Simulation summary

Within GGA-PBEsol, YLa₅O₉ (No. 8) is found to have a volume of 15.5 Å³ per atom. Within GGA-PBE, MnS (No. 194) (uniaxial strain ∥ [112̄0]: -2.4%) is found to have a lattice parameter c of 5.945 Å, a mass per unit volume of 4.571 g/cm^3, an average distance from each atom to its closest neighbor of 2.500 Å, a shortest S–neighbor distance in the first coordination shell of 2.500 Å and a longest S–neighbour distance in the first coordination sphere of 2.531 Å. Experiment gives unstrained MnS (Fm-3m) a density of 3990 kg/m³ (298 K). CrZrO₅ (No. 6) (in the unit cell of ZrMoO₅) was studied in GGA-PBEsol (remark: doubtful), where its electronic DOS in a window of about ±0.2 eV centered on the Fermi energy equals 0.197 states/eV per atom. Within GGA-PBEsol, a two-dimensional crystal of SnWTe₄ is found to have an electronic DOS in a window of about ±0.2 eV centered on the Fermi energy of 0.604 states/eV per atom. Within GGA-PBEsol, AlGaNP (No. 156) ((0001) in-plane biaxial strain of +1%) is found to have a volume of 15.2 Å³ per atom. Within PET-OMat-S (machine-learned potential), Ti₄ScHf₃Si₈ (No. 6) ((001) in-plane biaxial strain of +0.8%) is found to have a volume of 16.4 Å³ per atom. TiLu₂LaO₆ (No. 156) was studied in GGA-PBE, where its cell length a equals 3.627 Å, its lattice parameter c equals 11.40 Å, its mass per unit volume equals 8.087 g/cm^3 and its average distance from each atom to its closest neighbor equals 2.206 Å. Within MACE-MPA-0 (machine-learned potential), SnSrTa2O6 (P4/mmm) is found to have a volume of 13.4 Å³ per atom. VHfO₄ (No. 65) was studied in WC, where its electronic DOS in a window of about ±0.2 eV centered on the Fermi energy equals 0.553 states/eV per atom, its DOS spin polarization near EF equals 100 % and its largest on-site spin moment equals 1.002 Bohr magnetons. Within GGA-PBEsol, NbTiN₂ (No. 123) is found to have a formation energy of -1.58 eV per atom. Within MACE-MPA-0 (machine-learned potential), SnGe₂SiO₈ (No. 44) (remark: without LO-TO splitting) is found to have a highest optical phonon frequency at Γ of 833 cm^-1. Within PET-OMAD-S (machine-learned potential), Cu₄S₃Se (No. 156) is found to have a bulk elastic modulus of 88 GPa. Within PET-OMAD-S (machine-learned potential), Na₃HF₂ (No. 12) (uniaxial strain ∥ [100]: +1.6%) is found to have an elastic strain energy of 0.669 meV atom⁻¹ and a stress along the uniaxial loading direction (positive for tension) of 1.026 GPa. Al3PAs2 (Imm2) was studied in LAK, where its direction-averaged hole mass mh (harmonic mean) equals 0.325 m0. La₂CH₂ (No. 119) was studied in GGA-PBEsol, where its volume equals 25.1 Å³ per atom. rutile-type WO₂ was studied in SCAN, where its electronic DOS in a window of about ±0.2 eV centered on the Fermi energy equals 0.287 states/eV per atom. Within GGA-PBE, rock-salt SnS (No. 225) ((001) in-plane biaxial strain of +1%) is found to have a volume of 25.4 Å³ per atom. As measured, unstrained SnS (Fm-3m) has a volume of 24.39 Å³/atom (diffraction). Zn₃Ag (No. 187) ((0001) in-plane biaxial strain of +2.4%) was studied in r²SCAN, where its volume equals 15.5 Å³ per atom. Within GGA-PBEsol, Pb₂Fe₃Mn₃ (No. 187) is found to have a formation energy of 0.34 eV per atom. Sn₃HfS₈ (No. 166) was studied in MACE-MPA-0 (machine-learned potential), where its lowest optical-branch frequency at the BZ center (negative for an imaginary mode) equals 52.27 cm^-1. Within LAK, trigonal Te (P3121) (remark: doubtful: it relaxed to a cell whose proportions differ from the given one's by over 8%) is found to have a stiffness matrix element C33 of 47.14 GPa, a stiffness matrix element C44 of 12.79 GPa, a polycrystalline Poisson's ratio ν (Hill average) of 0.286, a speed of sound (longitudinal, polycrystalline) of 2.138 km s⁻¹, a polycrystalline shear wave velocity of 1.171 km s⁻¹ and a Debye temperature from elastic constants of 111.7 K. In the lab, it shows a C33 of 70.8 GPa (trigonal, single crystal, 298 K), a C44 of 30.9 GPa (at room temperature, on a single crystal), a Poisson's ratio of 0.33 (hexagonal), a longitudinal speed of sound of 2610 m/s (hexagonal, 293 K), a transverse speed of sound of 1.41 km/s (polycrystal, 98% dense, ultrasonic pulse-echo) and a Debye temperature of 153 K (low-temperature value). Within SevenNet-l3i5+D3(BJ) (machine-learned potential), In₂Cu₂Se₃S (No. 5) (uniaxial strain ∥ [010]: +1.6%) is found to have a volume of 23.6 Å³ per atom. CdZnSc4O8 (F-43m) was studied in optB88-vdW, where its computed electronic band gap equals 3.04 eV. Within SevenNet-l3i5 (machine-learned potential), TaHfCSi (No. 160) is found to have a volume of 14.8 Å³ per atom.